Simulation summary

With MACE-MPA-0 (machine-learned potential), we obtain for a nanosheet of CaCdCl4 (remark: without LO-TO splitting) a highest phonon wavenumber at q = 0 (without LO–TO splitting) of 255 cm-1.

With PBE, we obtain for InAlO3 (space group P63/mmc, No. 194) (-1% biaxial strain parallel to (10-10)) a lowest optical-branch frequency at the BZ center (negative for an imaginary mode) of 91.15 cm-1.

As measured, HgSe (F-43m) has a shear modulus of 14.8 GPa (isotropic average of measured elastic constants), a C11 of 59.5 GPa (300 K, 10 MHz ultrasonic pulse-echo), a C12 of 51.05 GPa (0 K, 10 MHz ultrasonic pulse-echo), a C44 of 22 GPa (at 300 K, by pulse-echo sound-velocity measurements) and a Poisson's ratio of 0.361 (isotropic average of measured elastic constants). Calculations on zinc-blende mercury selenide with PBEsol yield a polycrystalline shear modulus in the Voigt-Reuss-Hill approximation of 14.29 GPa, a Young's modulus (Voigt–Reuss–Hill average) of 39.23 GPa, an elastic modulus C11 of 61.30 GPa, an elastic modulus C12 of 46.56 GPa, an elastic modulus C44 of 22.21 GPa and an isotropic Poisson ratio (VRH) of 0.373.

Experiment gives SiO2 (phase not stated) a band gap of 8.6 eV (bulk). Calculations on α-cristobalite silica (space group P41212, No. 92) with PBEsol+D3 yield a calculated band gap of 5.59 eV.

Calculations on IrRhAl2 (space group P4/mmm) (+1% biaxial strain in the (001) plane) with PET-OMat-S (machine-learned potential) yield a lowest optical-branch frequency at the BZ center (negative for an imaginary mode) of 117.1 cm-1.

Calculations on a nanosheet of SnSe (tin selenide) with PET-OMat-S (machine-learned potential) (remark: without LO-TO splitting) yield a highest phonon wavenumber at q = 0 (without LO–TO splitting) of 194 cm-1.

Calculations on FeCo3 (space group Cmmm) (+2.4% biaxial strain in the (001) plane) with PBEsol yield a maximum distance from Co to its first-shell neighbors of 2.529 Å and a strain along the (001) plane normal of -1.568 %.

Calculations on LiMg2Ag (space group Fm-3m, No. 225) with PBE yield an incompressibility of 46 GPa.

Calculations on WMo3S3Te5 (space group Cm, No. 8) (+3.6% [010]/[001] shear strain) with r2SCAN+rVV10 yield a direction-averaged hole mass m_h (harmonic mean) of 1.894 m₀, an E(ε) − E(0) of 5.730 meV atom⁻¹ and a shearing stress of 2.225 GPa.

Calculations on Co2Cu (space group P-3m1, No. 164) with PBE yield a ΔE_f of 0.07 eV atom⁻¹.

With PET-OMAD-S (machine-learned potential), we obtain for SbGa2AlN4 (space group Pm, No. 6) a V/N of 12.4 Å³/atom.

With GFN1-xTB (tight binding), we obtain for InGa2As3 (space group Imm2, No. 44) (ε = +4.5% along [001], all other strain components zero) a lowest optical-branch frequency at the BZ center (negative for an imaginary mode) of 42.83 cm-1.

With PBEsol, we obtain for a nanosheet of PdNb2S3Se3 a near-Fermi-level density of states (DOS, window half-width ≈ 0.2 eV) of 0.200 states/eV per atom.

With GFN1-xTB (tight binding), we obtain for ordered WS1.75Te0.25 (space group P3m1, No. 156) (ε_[11-20] = +1.5%, uniaxial) an E(ε) − E(0) of 2.401 meV atom⁻¹ and a σ (uniaxial, tension positive) of 2.919 GPa.

With MACE-MPA-0 (machine-learned potential), we obtain for Ga4Al2PAs5 (space group P3m1, No. 156) (remark: without LO-TO splitting) a highest phonon wavenumber at q = 0 (without LO–TO splitting) of 346 cm-1.

Calculations on CSi3O8 (space group C2/m, No. 12) with r2SCAN yield a V/N of 7.6 Å³/atom.

With PBEsol, we obtain for LiHTa2O6 (space group R3, No. 146) (remark: doubtful: it includes the strain energy of another functional's geometry) a ΔE_f of -2.47 eV atom⁻¹.

With PBE0@PBE, we obtain for CaNb2O6 (calcium metaniobate) (space group Pbcn, No. 60) (+1.5% biaxial strain parallel to (001)) a calculated smallest direct gap of 6.580 eV.

With PBEsol, we obtain for Ag6ZnSn (space group Pmm2, No. 25) (+2.4% biaxial strain parallel to (100)) a near-Fermi-level density of states (DOS, window half-width ≈ 0.2 eV) of 0.329 states/eV per atom and a mean in-plane stress (negative in compression) of 3.239 GPa.

Calculations on ZrTi2NbN4 (space group P2/m) with PBE (remark: doubtful: it includes the strain energy of another functional's geometry) yield a ΔE_f of -1.51 eV atom⁻¹.

With PBE+U, we obtain for orthorhombic lutetium chromite (remark: not the ground state) a magnetic moment of 0.60 Bohr magnetons per atom.

Calculations on WCoCu (space group P3112) with BLYP yield a ΔE_f of 0.22 eV atom⁻¹.

Calculations on Ga2AlP3 (space group P3m1, No. 156) with RPBE yield a calculated smallest direct gap of 1.883 eV.

With LDA, we obtain for MnCoPd3Pt3 (space group P-4m2, No. 115) (in the unit cell of MnCoPd3Ni3) a magnetic moment of 0.80 Bohr magnetons per atom.